Calculated properties

With HSE06+D3(BJ), we obtain for ReMo4S9Te (Cm, no. 8) a maximum local spin moment of 0.546 Bohr magnetons.

Calculations on a (100) slab of CuSr2Ge2O7 (P-42_1m, no. 113) (4.1 Å film) with HSE06 yield a maximum local spin moment of 0.714 Bohr magnetons.

With r2SCAN, we obtain for MnSr2Te2F2 (P-4m2, no. 115) a maximum local spin moment of 4.409 Bohr magnetons.

With r2SCAN+rVV10, we obtain for a (100) slab of CrCuSr2O3S (P4/nmm, no. 129) (5.8 Å film) a maximum local spin moment of 2.456 Bohr magnetons.

With LDA, we obtain for tetragonal spinel GeCu2O4 a maximum local spin moment of 0.456 Bohr magnetons. When it is measured, the ordered moment is 0.89 μB (for Cu, roughly, at 2 K, by neutron diffraction, on a powder).

With HSE06, we obtain for a (110) slab of wolframite-type MoFeO4 (3.6 Å film) a maximum local spin moment of 3.344 Bohr magnetons.

Calculations on FeB2O4 (C2/c, no. 15) with PBEsol+U (remark: not the ground state) yield a maximum local spin moment of 3.747 Bohr magnetons.

Calculations on Han purple (CuBaSi2O6) (I4/mmm, no. 139) with PBEsol+SOC yield a maximum local spin moment of 0.586 Bohr magnetons and a max. abs. orbital moment on a single atom of 0.103 Bohr magnetons.

Calculations on a (110) slab of AlAu2Ti (P4/mmm, no. 123) (8.6 Å film) with LDA yield a maximum local spin moment of 0.800 Bohr magnetons.

Calculations on a (0001) slab of NpCl3 (P6_3/m, no. 176) (8.4 Å film) with PBEsol yield a maximum local spin moment of 3.618 Bohr magnetons.

With PBEsol+SOC, we obtain for GdTe2 (P4/nmm, no. 129) a maximum local spin moment of 6.684 Bohr magnetons and a max. abs. orbital moment on a single atom of 0.151 Bohr magnetons.

Calculations on Fe8Ta3Mg (Cm, no. 8) with HSE06 yield a maximum local spin moment of 2.879 Bohr magnetons.

Calculations on the (100) surface of Ir2CoZn (I-4m2) (9.2 Å film) with r2SCAN yield a maximum local spin moment of 1.900 Bohr magnetons.

Calculations on ErKS2 (R-3m, no. 166) with r2SCAN yield a maximum local spin moment of 2.968 Bohr magnetons.

With HSE06, we obtain for Ba2UMnS5O (I4mm) a maximum local spin moment of 4.330 Bohr magnetons.

Calculations on a (100) slab of SnFe2U2 (P4/mbm, no. 127) (3.6 Å film) with LDA (remark: doubtful: differences from other cells or methods may come from unequal k-meshes, smearings or other settings) yield a maximum local spin moment of 1.391 Bohr magnetons.

With PBEsol, we obtain for BaAgCrTe3 (P21/m) a maximum local spin moment of 3.093 Bohr magnetons.

With PBEsol, we obtain for Ni9VMg2 (P4/mmm, no. 123) a maximum local spin moment of 0.430 Bohr magnetons.

Calculations on a (100) slab of GdKTe4 (P4/nbm, no. 125) (13.5 Å film) with r2SCAN yield a maximum local spin moment of 7.099 Bohr magnetons.

Calculations on La3NdS4F4 (I4mm) with PBEsol yield a maximum local spin moment of 2.897 Bohr magnetons and a formation energy referenced to the P4/nmm phases of NdSF and LaSF of 2.495 meV per atom.

Calculations on AuCuF5 (C2/c, no. 15) with r2SCAN+rVV10 yield a maximum local spin moment of 0.772 Bohr magnetons.

Calculations on NiC2N2S2 (C2/m, no. 12) with r2SCAN yield a maximum local spin moment of 1.462 Bohr magnetons. In the lab, it shows an ordered moment of 1.75 μB (for Ni, at 1.5 K, by neutron diffraction, on a powder).

With DD-PBE0, we obtain for a neutral O-site vacancy (next to 1 Mo and 1 V) in MoV2TiO10 (P4, no. 75) (28-atom cell) (remark: doubtful: differences from other cells or methods may come from unequal k-meshes, smearings or other settings) a maximum local spin moment of 0.724 Bohr magnetons.

Calculations on Co2Ca3O6 (R-3c, no. 167) with r2SCAN+rVV10 yield a maximum local spin moment of 2.909 Bohr magnetons. In the lab, Co2Ca3O6 (R-3c) shows an ordered moment of 5.3 μB (for Co, CoII site, long-period incommensurate structure, moments along c, neutron diffraction).